Calculated properties

With PET-OMat-S (machine-learned potential), we obtain for L12 PtNi3 (+1.5% equibiaxial strain in (001)) a mean atomic volume of 12.3 Å³ per atom.

With r2SCAN+D3(BJ)-ATM, we obtain for aluminum orthoniobate (Pnc2) a mean atomic volume of 10.0 Å³ per atom.

Calculations on ZnInAlSeTe3 (P1) with optB88-vdW yield a mean atomic volume of 31.4 Å³ per atom.

Calculations on cobalt digermanide (Fm-3m) with PET-OMAD-S (machine-learned potential) yield a mean atomic volume of 14.4 Å³ per atom.

With optPBE-vdW, we obtain for Zr2NiAl8 (P4/mmm) a mean atomic volume of 16.8 Å³ per atom.

With SCAN, we obtain for PdAuNiSn (P3m1) a mean atomic volume of 17.7 Å³ per atom.

With SG4, we obtain for TiNb3 (P4/mmm) a mean atomic volume of 17.2 Å³ per atom.

Calculations on InGa5BN7 (R3m) with HSE12s yield a mean atomic volume of 11.0 Å³ per atom.

Calculations on GaAlO3 (R3m) (at 0.5 GPa) with PET-MAD-S 1.6+D3(BJ) (machine-learned potential) yield a mean atomic volume of 10.1 Å³ per atom.

With MACE-MPA-0 (machine-learned potential), we obtain for Sr2Ru4Si2AsP (Amm2) ([010] axis strained uniaxially by -1%) a mean atomic volume of 18.6 Å³ per atom.

With DFT (r2SCAN), we obtain for MgB2C2 (Pnnm) a mean atomic volume of 9.2 Å³ per atom.

Calculations on titanium monosilicide (P4/mmm) with DFT (r2SCAN) yield a mean atomic volume of 15.2 Å³ per atom.

Calculations on CaGa2SiP4 (I-42m) with OFR2 yield a mean atomic volume of 21.8 Å³ per atom.

Calculations on Ti3Pt4 (I4/mmm) ([100] axis strained uniaxially by -1.6%) with DFT (r2SCAN) yield a mean atomic volume of 15.9 Å³ per atom.

With LDA+SOC, we obtain for B2 LuZn a mean atomic volume of 19.4 Å³ per atom. Experiment gives it a volume of 21.27 Å³/atom (diffraction).

With MACE-MPA-0 (machine-learned potential), we obtain for LaInGaAl2 (Cmcm) a mean atomic volume of 22.4 Å³ per atom.

Calculations on Rb3BAs2 (C2/c) (at 3 GPa) with MS0 yield a mean atomic volume of 31.1 Å³ per atom. In experiments on Rb3BAs2 (C2/c) at ambient pressure, the volume is 34.62 Å³/atom (diffraction).

Calculations on HfZrPt2Se4Te4 (C2/m) with vdW-DF2 yield a mean atomic volume of 29.4 Å³ per atom.

Calculations on Ba3MgO (Pm-3m) (-1% equibiaxial strain in (001)) with DFT-LDA yield a mean atomic volume of 31.5 Å³ per atom.

With DFT (PBEsol), we obtain for CaMgGe2Al (I-4m2) a mean atomic volume of 20.8 Å³ per atom.

With DFT-LDA, we obtain for TaPdGe (P63mc) a mean atomic volume of 15.3 Å³ per atom.

Calculations on MgBe5S2Te4 (P3m1) with PBEsol+D3(BJ) yield a mean atomic volume of 20.2 Å³ per atom.

With HISS, we obtain for Ti3Si2 (P4/mbm) a mean atomic volume of 14.8 Å³ per atom.

Calculations on antiperovskite Ca3NBi with DFT (r2SCAN) yield a mean atomic volume of 23.5 Å³ per atom. Experiment gives Ca3NBi (Pm-3m) a volume of 23.36 Å³/atom (diffraction).

Calculations on SrMg2O3 (Immm) with DFT (PBEsol) yield a mean atomic volume of 12.2 Å³ per atom.

Calculations on Au2HgSiS3Te (Cm) (+0.75% equibiaxial strain in (001)) with SCAN+rVV10 yield a mean atomic volume of 24.1 Å³ per atom.

With DFT (r2SCAN), we obtain for VMo2Mn (F-43m) a mean atomic volume of 13.7 Å³ per atom.

With BEEF-vdW, we obtain for NbRuMo4 (P3m1) a mean atomic volume of 15.9 Å³ per atom.

With DFT (r2SCAN), we obtain for CaCu4In (F-43m) a mean atomic volume of 15.5 Å³ per atom.

Calculations on elemental silicon (C2/m) with spline MEAM (force field) yield a mean atomic volume of 20.4 Å³ per atom. Experimentally, Si (Fd-3m) has a volume of 20.02 Å³/atom (diffraction).

With DFT (r2SCAN), we obtain for Zr2Al (I4/mcm) ([100] axis strained uniaxially by +4.5%) a mean atomic volume of 21.3 Å³ per atom.

Calculations on Nb2WSi6 (C222) with PET-OMat-S (machine-learned potential) yield a mean atomic volume of 14.4 Å³ per atom.